DFT results

We ran HSE06 on PbSnSSe in R3m, rhombohedral (at 1 gigapascals) (remark: doubtful: the cell may not be fully relaxed) and found that its computed band gap is 0.18 eV.

When ullmannite-type IrSbSe in P213 is calculated with PBEsol, the V/N is 19.7 Å^3/atom.

When Pb6S5 in C2/m (-1% biaxial strain in the (001) plane) is calculated with PET-OMAD-S (machine-learned potential), the E_strain is 0.796 meV/atom and the mean in-plane normal stress in the tension-positive convention is -0.476 GPa.

When CaAl2Si2O8 in P-3 is calculated with SCAN+rVV10, the formation energy from the elements is -3.35 eV per atom. Measurements on CaAl2Si2O8 (hexagonal) find a formation enthalpy of -1004.3 kcal/mol (298 K).

When Ca2Co4B4ON in Cmmm, orthorhombic is calculated with PET-OMat-S (machine-learned potential), the V/N is 10.3 Å^3/atom.

When Sr2CaAu in Amm2, orthorhombic is calculated with PET-OMat-S (machine-learned potential), the minimum optical phonon frequency ω_min at the Γ point (imaginary modes negative) is 59.47 cm-1.

We ran r2SCAN+SOC on PtCu in Pm-3m and found that its computed band gap is 0.00 eV.

When C3S in P-43m, cubic is calculated with r2SCAN+rVV10, the V/N is 13.5 Å^3/atom. In the lab, Ca3SiO5 (Cm) shows a volume of 13.36 Å³/atom (diffraction).